Simulation summary

crystal; space group; theory; remark; result; measured
GaCrTeO6; P42nm; r2SCAN+U and HSE06; -; "electronic permittivity 4.24; ionic permittivity 6.68; refractive index 2.06; birefringence 0.131; reflectance below the gap 0.120; electronic polarisability 11.6 Å³ per formula unit"; -
β-WCl6; -; HSE06; -; "electronic permittivity 4.12; refractive index 2.03; birefringence 0.104; reflectance below the gap 0.116; electronic polarisability 21.5 Å³ per formula unit"; -
Ag2Pd(SO4)2; #2; r2SCAN; -; "electronic permittivity 3.62; ionic permittivity 3.06; refractive index 1.90; birefringence 0.370; reflectance below the gap 0.097; electronic polarisability 20.6 Å³ per formula unit"; -
BaSrAg2As2; #164; HSE06; -; "electronic permittivity 11.4; refractive index 3.38; birefringence 0.686; reflectance below the gap 0.296; electronic polarisability 28.7 Å³ per formula unit"; -
Ca3P2; #12; r2SCAN and r2SCAN+rVV10; -; "electronic permittivity 6.33; ionic permittivity 9.31; refractive index 2.52; birefringence 0.075; reflectance below the gap 0.186; electronic polarisability 20.5 Å³ per formula unit"; -
CaHfN2; #166; HSE06; -; "electronic permittivity 7.17; refractive index 2.68; birefringence 0.235; reflectance below the gap 0.208; electronic polarisability 8.35 Å³ per formula unit"; -
Ca2BiNbO6; #36; HSE06; -; "electronic permittivity 3.63; refractive index 1.90; birefringence 0.140; reflectance below the gap 0.097; electronic polarisability 17.2 Å³ per formula unit"; -
AgIrS2; #11; HSE06; -; "electronic permittivity 9.00; refractive index 3.00; birefringence 0.141; reflectance below the gap 0.250; electronic polarisability 13.6 Å³ per formula unit"; -
Ba3InRuIrO9; #186; r2SCAN and HSE06; -; "electronic permittivity 5.57; ionic permittivity 16.4; refractive index 2.36; birefringence 0.360; reflectance below the gap 0.164; electronic polarisability 30.4 Å³ per formula unit"; -
La6BO6N3; #63; r2SCAN; has imaginary modes; "electronic permittivity 5.10; refractive index 2.26; birefringence 0.033; reflectance below the gap 0.149; electronic polarisability 34.7 Å³ per formula unit; highest polar longitudinal frequency 1131 cm-1"; -
alpha-CrPO4; -; HSE06; -; "electronic permittivity 3.16; refractive index 1.78; birefringence 0.081; reflectance below the gap 0.078; electronic polarisability 7.11 Å³ per formula unit"; -
Li3Nb4O12; #1; HSE06; -; "electronic permittivity 4.76; refractive index 2.18; birefringence 0.110; reflectance below the gap 0.138; electronic polarisability 28.6 Å³ per formula unit"; -
LaCrO3; Pm-3m; r2SCAN+U and HSE06; -; "electronic permittivity 5.16; ionic permittivity 56.5; refractive index 2.27; birefringence 0.000; reflectance below the gap 0.151; electronic polarisability 8.07 Å³ per formula unit"; -
Sr2CaP4; #43; r2SCAN and r2SCAN+rVV10; -; "electronic permittivity 8.52; ionic permittivity 7.26; refractive index 2.92; birefringence 0.286; reflectance below the gap 0.240; electronic polarisability 29.4 Å³ per formula unit"; -
LaRhSbO6; P312; HSE06; -; "electronic permittivity 4.55; refractive index 2.13; birefringence 0.235; reflectance below the gap 0.131; electronic polarisability 16.1 Å³ per formula unit"; -
cubic RuTe2; -; r2SCAN; -; "electronic permittivity 17.8; ionic permittivity 6.46; refractive index 4.21; birefringence 0.000; reflectance below the gap 0.380; electronic polarisability 13.5 Å³ per formula unit"; -
monoclinic EuI2; -; HSE06; -; "electronic permittivity 4.10; refractive index 2.02; birefringence 0.044; reflectance below the gap 0.115; electronic polarisability 14.5 Å³ per formula unit"; -
olivine-type LiCoPO4; -; r2SCAN+U and HSE06; -; "electronic permittivity 2.93; ionic permittivity 5.04; refractive index 1.71; birefringence 0.011; reflectance below the gap 0.069; electronic polarisability 6.63 Å³ per formula unit"; -
BaY2F8; #12; HSE06; -; "electronic permittivity 2.37; refractive index 1.54; birefringence 0.025; reflectance below the gap 0.045; electronic polarisability 11.5 Å³ per formula unit"; refractive index 1.51 (monoclinic, at 1000 nm, average over directions)
KH3PO3F; P21/c; r2SCAN; -; "electronic permittivity 2.12; ionic permittivity 2.68; refractive index 1.46; birefringence 0.029; reflectance below the gap 0.035; electronic polarisability 7.24 Å³ per formula unit"; -
Yb2O2S; P-3m1; PBEsol+U; -; "electronic permittivity 5.94; ionic permittivity 8.43; refractive index 2.44; birefringence 0.044; reflectance below the gap 0.175; electronic polarisability 11.3 Å³ per formula unit"; -
LiSmO2; P21/c; HSE06; -; "electronic permittivity 3.84; refractive index 1.96; birefringence 0.020; reflectance below the gap 0.105; electronic polarisability 5.48 Å³ per formula unit"; -
parawollastonite (CaSiO3); -; HSE06; -; "electronic permittivity 2.62; refractive index 1.62; birefringence 0.015; reflectance below the gap 0.056; electronic polarisability 5.55 Å³ per formula unit"; refractive index 1.63 (wollastonite, monoclinic, at 589 nm, mean index, natural mineral), size of the birefringence 0.015 (wollastonite, monoclinic, at 589 nm, mean value, natural mineral)
Ga2TeS4; #87; HSE06; -; "electronic permittivity 7.02; refractive index 2.65; birefringence 0.431; reflectance below the gap 0.204; electronic polarisability 25.7 Å³ per formula unit"; -
Zn(N3)2; #5; r2SCAN; -; "electronic permittivity 2.92; ionic permittivity 2.05; refractive index 1.71; birefringence 0.409; reflectance below the gap 0.069; electronic polarisability 9.20 Å³ per formula unit"; -
BaCa2As2; #164; r2SCAN and r2SCAN+rVV10; -; "electronic permittivity 6.46; ionic permittivity 6.99; refractive index 2.54; birefringence 0.053; reflectance below the gap 0.190; electronic polarisability 25.0 Å³ per formula unit"; -
K2ZrF6; #63; HSE06; -; "electronic permittivity 2.18; refractive index 1.48; birefringence 0.018; reflectance below the gap 0.037; electronic polarisability 8.73 Å³ per formula unit"; K2ZrF6 (monoclinic, C2/c): refractive index 1.455 (at 589 nm)
Cs2PtCl4; P4/mmm; HSE06; -; "electronic permittivity 2.58; refractive index 1.61; birefringence 0.092; reflectance below the gap 0.054; electronic polarisability 20.5 Å³ per formula unit"; -
BiZrSbO6; P-31c; HSE06; -; "electronic permittivity 4.57; refractive index 2.14; birefringence 0.077; reflectance below the gap 0.131; electronic polarisability 16.3 Å³ per formula unit"; -
IrF4; Fdd2; r2SCAN and HSE06; -; "electronic permittivity 2.96; ionic permittivity 1.50; refractive index 1.72; birefringence 0.153; reflectance below the gap 0.070; electronic polarisability 6.04 Å³ per formula unit"; -
PdPt3S8; R-3m; HSE06; -; "electronic permittivity 11.4; refractive index 3.37; birefringence 1.338; reflectance below the gap 0.294; electronic polarisability 43.9 Å³ per formula unit"; -
perovskite NdScO3; -; HSE06; -; "electronic permittivity 4.24; refractive index 2.06; birefringence 0.047; reflectance below the gap 0.120; electronic polarisability 8.04 Å³ per formula unit"; NdScO3 (Pnma): refractive index 2.15 (film, ellipsometry at 400 nm)